Computed values

## α-Sn, (110) facet, 11.5 Å film, hydrogen-capped
PBE results
remark: doubtful: it includes the strain energy of another functional's geometry
surface energy γ relative to the bulk crystal and gas-phase H<sub>2</sub>: 0.493 J/m²

## NiO (space group R-3m), Sb<sub>Ni</sub> center, 1 in 14
PBE0 results
remark: doubtful: the moment doesn't fit the electron count, so bands are partly filled on this k-mesh
calculated widest band gap in the vicinity of the Fermi level: 2.565 eV
calculated occupied-unoccupied gap: 0.000 eV
total spin moment per cell: 1.75 μB
maximum local spin moment: 1.654 μB
measured: undoped NiO (R-3m): band gap 4.0 eV (powder, O K-edge x-ray emission and absorption)

## CaSrSi (space group Pnma), (010) facet, 4.9 Å film
PBE results
remark: doubtful: it includes the strain energy of another functional's geometry
surface energy γ: 0.7 J/m²

## MoWS<sub>2</sub>Se<sub>2</sub> (space group Cm)
GFN1-xTB (tight binding) results
calculated widest band gap in the vicinity of the Fermi level: 0.877 eV
calculated occupied-unoccupied gap: 0.877 eV
measured: MoWS2Se2 (alloy, P63/mmc): optical gap 1.74 eV (nanostructure, UV-Vis absorbance)

## MoW<sub>5</sub> (space group Cmmm), (010) facet, 8.9 Å film
PBEsol results
surface energy γ: 3.5 J/m²

## CdMgO<sub>2</sub> (space group P4/mmm)
MACE-MPA-0 (machine-learned potential) results
Θ<sub>D</sub> (elastic): 479.2 K

## SnSiO<sub>4</sub> (space group I4<sub>1</sub>/amd)
PBE results
a: 6.569 Å
unit cell dimension c: 6.124 Å
density ρ: 5.299 g/cc
average nearest-neighbor distance: 1.724 Å
minimum nearest-neighbour distance: 1.647 Å

## Cu2O (space group Pn-3m), Zn substituting for Cu, 1 in 16
AM05 results
remark: doubtful: it includes the strain energy of another functional's geometry
substitutional energy: -0.1 eV